Q: What does PBE give for an ultrathin sheet of SnZn$_3$S$_2$Se$_2$ (remark: doubtful)?
A: The ionization potential (IP) is 4.9 eV.

Q: What does PBEsol give for SnGe9 in Imm2 (at 6 GPa)?
A: The unit-cell parameter a is 3.977 angstrom, the lattice constant b is 19.89 angstrom, the c is 5.619 angstrom, the theoretical density is 5.769 g/cm^3, the avg. NN distance r$_{NN}$ is 2.415 angstrom and the shortest center-to-vertex distance in the Sn coordination polyhedron is 2.535 angstrom.

Task: estimate the PBEsol result for rhombohedral Co$_2$PtNi$_2$ in R3m (ε$_{biax}$ = +2.4% in the (11$\bar{2}$0) plane).
Answer: net magnetization 1.0 μ_B/atom

Q: What does PBE give for trigonal LiCrS$_2$ in P$\bar{3}$m1 (remark: not the ground state)?
A: The net magnetization is 0.8 μ_B/atom.

Task: estimate the HSE06+D3(BJ) result for a sheet of Ge5SiP6.
Answer: CBM depth below vacuum 3.7 eV

Task: estimate the PBEsol+D3(BJ) result for NiAs-type SnCu in P6$_3$/mmc.
Answer: density of states within about 0.2 eV of the Fermi energy 0.319 states/eV per atom and mean Fermi speed 11.22 10⁵ m/s

Q: What does r2SCAN give for CsKH6SnO6 in R3 (+1% biaxial strain in the (0001) plane) (remark: doubtful)?
A: The hole effective mass m$_h$* harmonically averaged over directions is 4.129 m₀.

Task: estimate the Stillinger-Weber (force field) result for 4H-ZnS in P6$_3$mc (ε$_{biax}$ = -1.6% in the (0001) plane).
Answer: atomic volume 19 A^3/atom
When unstrained ZnS (4-layer polytype, P63mc) is measured, the volume is 19.81 Å³/atom (diffraction).

Q: What does PBE+U give for orthorhombic CsRbMn$_2$F$_{10}$ in Pmc2$_1$?
A: The ΔH$_f$ is -2.8 eV/atom.

Q: What does PET-OMat-S (machine-learned potential) give for tetragonal Fe$_4$Co$_3$Pt in P4/mmm?
A: The Voigt–Reuss–Hill shear modulus is 49.90 GPa, the aggregate Young's modulus Y (VRH) is 136.1 GPa, the C11 is 183.6 GPa, the C12 is 158.6 GPa, the C13 is 159.1 GPa and the C33 is 183.1 GPa.

Q: What does PET-OMAD-S (machine-learned potential) give for Ti5Te2Se2 in C2/m (-2.4% biaxial strain in the (100) plane)?
A: The energy relative to the unstrained structure is 9.699 meV per atom and the mean biaxial stress (tension positive) is -3.622 GPa.

Q: What does PBE give for CsLuCuO3 in Imm2?
A: The density of states within about 0.2 eV of the Fermi energy is 0.338 states/eV per atom.

Q: What does HSE06 give for trigonal SnGeO$_4$ in P$\bar{3}$m1?
A: The theoretical band gap E$_g$ is 3.0 eV.

Task: estimate the PBEsol result for tetragonal Cd$_2$STe in P4/mmm.
Answer: theoretical density 6.748 g/cm^3, avg. NN distance r$_{NN}$ 2.868 angstrom, unit-cell parameter a 4.056 angstrom, c 5.750 angstrom and average Cd-site bond length (6 nearest neighbors) 2.871 angstrom

Task: estimate the PBE+D3(BJ) result for WMoS4 in P-6m2 (+3% biaxial strain in the (0001) plane).
Answer: energy relative to the unstrained structure 26.37 meV per atom and mean biaxial stress (tension positive) 7.903 GPa

Task: estimate the PBE result for InGaN2 in R-3m (at 8 GPa).
Answer: theoretical band gap E$_g$ 0.8 eV
In experiments on In0.5Ga0.5N (alloy, wurtzite, P63mc), the band gap is 1.75 eV (film, 295 K, optical absorption).